We ran PBE+U on an ultrathin sheet of CuSnO$_{2}$ (#99) (layer count 1) (remark: doubtful) and found that its density of states within about 0.2 eV of the Fermi level is 0.302 states/eV per atom.

We ran MACE-MPA-0 (machine-learned potential) on Cd2TeSe (P-4m2) and found that its bulk modulus is 36 GPa.

When a (0001) slab of Ag$_{3}$Cd (#194) (slab thickness = 4.8 Å) is calculated with DFT (PBEsol), the work function is 4.6 eV.

We ran DFT (LDA) on the (10-10) surface of Zr2TaC3 (P-3m1) (5.6 Å film) and found that its density of states within about 0.2 eV of the Fermi level is 0.386 states/eV per atom.

We ran DFT (PBE) on a slab model of the (001) surface of NiAl$_{2}$ (~12 Å thick ({001} of the parent tetragonal lattice), outermost Al replaced by Sn) (remark: doubtful) and found that its density of states within about 0.2 eV of the Fermi level is 0.315 states/eV per atom.

When N replacing O (N$_\text{O}$) (next to 1 Hf, 1 Ti and 1 Zr) in Hf$_{2}$ZrTiO$_{8}$ (#21) (substitution level 1/32) is calculated with hybrid DFT (HSE06), the calculated gap between filled and empty levels is 2.375 eV, the net spin moment of the cell is 1 μB and the largest spin moment on one atom is 0.600 μB.

When Mo (Im-3m) is calculated with SCAN, the density of states within about 0.4 eV of the Fermi level is 0.567 states/eV per atom, the Drude plasma energy (mean over directions) is 8.789 eV and the resistivity times mean free path, ρλ (mean over directions) is 6.194 10⁻¹⁶ Ω m². Experiment gives it a plasma energy of 7.46 eV (by Drude fit to optical constants). Experiment gives Mo (Im-3m) a product of resistivity and mean free path of 6.2 10⁻¹⁶ Ω m² (film, 295 K, by Fuchs' model, Fuchs-Sondheimer fit of resistivity against thickness).

When a (0001) slab of InAl$_{3}$ (#194) (slab thickness = 7.7 Å) is calculated with RPBE (remark: doubtful: it includes the strain energy of another functional's geometry), the surface energy is 0.4 J/m².

We ran SevenNet-0 (machine-learned potential) on the (11-20) surface of SrAuBi (P63/mmc) (4.9 Å film) and found that its surface energy is 0.4 J/m².

We ran DFT (PBEsol) on R8 Sn and found that its density of states within about 0.2 eV of the Fermi level is 0.215 states/eV per atom.

We ran PBE+D3(BJ) on Al$_{2}$GaAs$_{3}$ (#36) and found that its calculated band gap is 1.3 eV.

We ran DFT (PBE) on Ta replacing Hf (Ta$_\text{Hf}$) (next to 5 S and 1 Se) in Hf$_{2}$S$_{2}$SeTe (#6) (substitution level 1/8) and found that its density of states within about 0.4 eV of the Fermi level is 0.444 states/eV per atom.